Calculated properties

crystal & space group & case & method & remark & result & experimental value \\
\hline
SrZnOTe & P63mc & - & r2SCAN+D3(BJ)-ATM & - & ⟨ε∞⟩ 5.454; directionally averaged long-wavelength refractive index 2.335; birefringence (ne − no) -0.307 & - \\
Al2PSb & Pmc21 & +2.4% [001] uniaxial strain, lateral dimensions fixed & r²SCAN & doubtful & ⟨ε∞⟩ 9.074; directionally averaged long-wavelength refractive index 3.012 & - \\
SbAsN6 & R3 & uniaxial strain ε = +1.5% along [11-20] & GGA-PBEsol & doubtful & ⟨ε∞⟩ 10.72; directionally averaged long-wavelength refractive index 3.274 & - \\
rubidium cadmium chloride & P63/mmc & - & GGA-PBEsol & - & ⟨ε∞⟩ 3.004; directionally averaged long-wavelength refractive index 1.733; birefringence (ne − no) 0.061 & RbCdCl3 (Pnma): refractive index = 1.696 (powder, at 589 nm, middle principal value, grain immersion in white light) \\
RbLiO & P4/nmm & - & GGA-PBEsol & doubtful & ⟨ε∞⟩ 4.115; directionally averaged long-wavelength refractive index 2.029 & - \\
Ba2Ag5BiSe3S3 & Cm & - & r²SCAN & - & ⟨ε∞⟩ 8.184; directionally averaged long-wavelength refractive index 2.861 & - \\
CdSc2Se4 & P-42m & - & r2SCAN+D3(BJ) & - & ⟨ε∞⟩ 5.555; directionally averaged long-wavelength refractive index 2.357; birefringence (ne − no) -0.051 & - \\
Rb3HCl2 & P-3m1 & - & LDA & - & ⟨ε∞⟩ 2.551; directionally averaged long-wavelength refractive index 1.597; birefringence (ne − no) -0.001 & - \\